Computed values

[r2SCAN+rVV10] monoclinic PdSe2 [C2/c]: volume = 20.4 Å³ per atom [measured: PdSe2 (Pbca): volume = 21.20 Å³/atom (diffraction)]
[r2SCANh] beta-Mo2HfO8 [C2/c]: volume = 12.8 Å³ per atom
[HSEsol] tetragonal Al2GeTe [P-4m2]: volume = 26.2 Å³ per atom
[r2SCAN+rVV10] MgZn2As2 [P-3m1]: volume = 18.8 Å³ per atom
[r2SCAN+D4] orthorhombic BiLaO2I2 [Pmma]: volume = 25.9 Å³ per atom
[r2SCAN+rVV10] hexagonal AuGe [P63/mmc], no spin: volume = 19.3 Å³ per atom
[r²SCAN] YMgGa3 [Cmcm]: volume = 20.6 Å³ per atom
[r2SCAN+D4] orthorhombic SiTe [Cmc21]: volume = 28.9 Å³ per atom
[r²SCAN] rock-salt LiCl [Fm-3m]: volume = 16.7 Å³ per atom [measured: volume = 17.00 Å³/atom (diffraction)]
[r²SCAN] NaSnF5 [C2/c]: volume = 15.6 Å³ per atom
[r2SCAN+rVV10] cubic Sc2CdO4 [Fd-3m]: volume = 12.9 Å³ per atom
[r²SCAN] tetragonal SnGdTe [P4/nmm]: volume = 28.9 Å³ per atom
[r2SCANh] orthorhombic ZnCu2SiS4 [Pmn21]: volume = 18.0 Å³ per atom [measured: volume = 18.26 Å³/atom (296 K, diffraction)]
[r2SCAN+rVV10] scheelite-type TcAgO4: volume = 13.1 Å³ per atom [measured: volume = 13.84 Å³/atom (100 K, diffraction)]
[r²SCAN] MgZn3O4 [Pmn21]: volume = 11.8 Å³ per atom
[r²SCAN] YAgPb [P-62m]: volume = 24.6 Å³ per atom
[HSE06] triclinic Au2CuAsO4 [P1]: volume = 16.2 Å³ per atom
[r2SCAN+U] tetragonal Au2CdO4 [I41/a]: volume = 12.7 Å³ per atom
[r²SCAN] orthorhombic Y2La2As3S [Cmmm]: volume = 26.5 Å³ per atom
[r²SCAN] Rb2Mg5Ga3 [I4/mmm]: volume = 27.6 Å³ per atom
[r²SCAN] monoclinic Ga3Ra3N5 [C2/c]: volume = 18.5 Å³ per atom
[r²SCAN] La2Cu2Cd [Cmmm]: volume = 24.3 Å³ per atom
[r2SCAN0] pyrite-type MgTe2: volume = 29.2 Å³ per atom [measured: volume = 28.89 Å³/atom (diffraction)]
[r²SCAN] orthorhombic Co2Lu3Ge7 [Cmmm]: volume = 17.4 Å³ per atom
[HSE06] trigonal RaGe4O9 [P321]: volume = 13.6 Å³ per atom
[r2SCAN+rVV10] Ti2VMo2 [R-3m]: volume = 15.3 Å³ per atom
[r²SCAN] cubic Ru6Ca4O19 [I23], no spin: volume = 12.6 Å³ per atom
[r2SCAN+rVV10] hexagonal Ta4CaO11 [P6322]: volume = 12.8 Å³ per atom [measured: volume = 12.81 Å³/atom (diffraction)]
[r²SCAN] MoPt2-type Pt2W: volume = 15.2 Å³ per atom
[r²SCAN] Dy2ZrS5 [Pnma]: volume = 20.3 Å³ per atom
[r²SCAN] tetragonal Al4Mo2Y [I4/mmm]: volume = 17.2 Å³ per atom
[r2SCAN+rVV10] RbAgCl4 [C2/c]: volume = 27.8 Å³ per atom